DFT results

Calculations on trigonal Ga5AlPBi5 [P3m1] with r²SCAN (remark: without LO-TO splitting) yield a top zone-centre optical mode of 326 cm^-1.

With GGA-PBEsol, we obtain for rhombohedral BaSnS3 [R-3c] (remark: without LO-TO splitting) a top zone-centre optical mode of 336 cm^-1.

Calculations on Sc4La3BiO12 [P1] (-2% biaxial strain in the (001) plane) with GGA-PBEsol (remark: without LO-TO splitting) yield a top zone-centre optical mode of 703 cm^-1.

Calculations on tetragonal Ba2NaAuO4 [P4/mmm] with GGA-PBEsol (remark: without LO-TO splitting) yield a top zone-centre optical mode of 605 cm^-1.

Calculations on monoclinic AgSb3O6 [P2/m] with MACE-MPA-0 (machine-learned potential) (remark: without LO-TO splitting) yield a top zone-centre optical mode of 610 cm^-1.

With r²SCAN, we obtain for Ta3Cr [Immm] (remark: without LO-TO splitting) a top zone-centre optical mode of 250 cm^-1.

With r2SCAN+rVV10, we obtain for 3R graphite (C) (remark: without LO-TO splitting) a top zone-centre optical mode of 1594 cm^-1. Experiment gives C (diamond, Fd-3m) a highest zone-centre phonon of 1332 cm⁻¹ (single crystal, Raman).

Calculations on rhombohedral Nb2PdC [R-3m] with r²SCAN (remark: without LO-TO splitting) yield a top zone-centre optical mode of 644 cm^-1.

With PET-OMat-S (machine-learned potential), we obtain for Ti6IrBi [Pm-3] (remark: without LO-TO splitting) a top zone-centre optical mode of 317 cm^-1.

Calculations on Zr2C [P-3m1] with HSE (remark: without LO-TO splitting) yield a top zone-centre optical mode of 567 cm^-1.

With GGA-PBEsol, we obtain for tetragonal AlB2N3 [I-4m2] (at a pressure of 6 GPa) (remark: without LO-TO splitting) a top zone-centre optical mode of 1124 cm^-1.

With GGA-PBEsol, we obtain for monoclinic Cu4SiGeTe6 [Cm] (remark: without LO-TO splitting) a top zone-centre optical mode of 338 cm^-1.

Calculations on rhombohedral Zr2Si3C4Ge [R3m] (at a pressure of 6 GPa) with PET-OMat-S (machine-learned potential) (remark: without LO-TO splitting) yield a top zone-centre optical mode of 808 cm^-1.

Calculations on tetragonal ordered Mg0.5Zn0.5S [I-42d] (uniaxial [110] strain of +1%) with HISS (remark: without LO-TO splitting) yield a top zone-centre optical mode of 357 cm^-1.

With LDA, we obtain for rhombohedral Cs2Ge2O3 [R-3m] (remark: without LO-TO splitting) a top zone-centre optical mode of 648 cm^-1.

With SevenNet-l3i5 (machine-learned potential), we obtain for orthorhombic ZnAsS [Pmn21] (remark: without LO-TO splitting) a top zone-centre optical mode of 348 cm^-1.

Calculations on tetragonal CaTi2Ir3 [P4/mmm] with SevenNet-0 (machine-learned potential) (remark: without LO-TO splitting) yield a top zone-centre optical mode of 239 cm^-1.

Calculations on orthorhombic Cu2PbSe2Te [Imm2] with PET-MAD-S 1.6 (machine-learned potential) (remark: without LO-TO splitting) yield a top zone-centre optical mode of 201 cm^-1.

With PET-OMAD-S (machine-learned potential), we obtain for Heusler YPd2Sn (at a pressure of 2.5 GPa) (remark: without LO-TO splitting) a top zone-centre optical mode of 181 cm^-1.

With GGA-PBEsol, we obtain for tetragonal HfPtPdZn [I-4m2] (remark: without LO-TO splitting) a top zone-centre optical mode of 188 cm^-1.

With GGA-PBEsol, we obtain for monoclinic Mg2Cd2HgSeTe4 [Cm] ((010) biaxial strain, ε = -2%) (remark: without LO-TO splitting) a top zone-centre optical mode of 288 cm^-1.

With CHGNet 0.3.0 (machine-learned potential), we obtain for rhombohedral Ca2Co3Au [R-3m] (biaxially strained by +2% in the (10-10) plane, cell otherwise fixed) (remark: without LO-TO splitting) a top zone-centre optical mode of 209 cm^-1.

With GGA-PBEsol, we obtain for trigonal SrMgIn2Zn2 [P-3m1] (remark: without LO-TO splitting) a top zone-centre optical mode of 182 cm^-1.

Calculations on orthorhombic CsRbAu2F8 [Imm2] with GGA-PBEsol (remark: without LO-TO splitting) yield a top zone-centre optical mode of 586 cm^-1.

Calculations on cubic Cu3SbS4 [P-43m] (uniaxial [111] strain of -2.4%) with r²SCAN (remark: without LO-TO splitting) yield a top zone-centre optical mode of 310 cm^-1. In experiments on Cu3SbS4 (I-42m), the highest zone-centre phonon is 340 cm⁻¹ (nanostructure, micro-Raman).

Calculations on Mg3Co2Ga [P4/mmm] with HSE (remark: doubtful: it relaxed to a cell whose proportions differ from the given one's by over 8%; without LO-TO splitting) yield a top zone-centre optical mode of 264 cm^-1.

Calculations on YCoGa2 [Cmcm] with HSE (remark: without LO-TO splitting) yield a top zone-centre optical mode of 230 cm^-1.

With optPBE-vdW, we obtain for MgZn5S4Se2 [P3m1] (remark: without LO-TO splitting) a top zone-centre optical mode of 380 cm^-1.

Calculations on orthorhombic Si2Te [Cmcm] (at a pressure of 8 GPa) with r2SCAN+rVV10 (remark: without LO-TO splitting) yield a top zone-centre optical mode of 544 cm^-1.

With PET-OMAD-S (machine-learned potential), we obtain for tetragonal HfFeGa5 [P4/mmm] (ε = -3.6% along [100], all other strain components zero) (remark: without LO-TO splitting) a top zone-centre optical mode of 336 cm^-1.

Calculations on In3RhGa2 [Immm] with HSE (remark: without LO-TO splitting) yield a top zone-centre optical mode of 198 cm^-1.

With PBEsol+D3(BJ), we obtain for CH4 [I-43m] (at 2 GPa) (remark: without LO-TO splitting) a top zone-centre optical mode of 3093 cm^-1.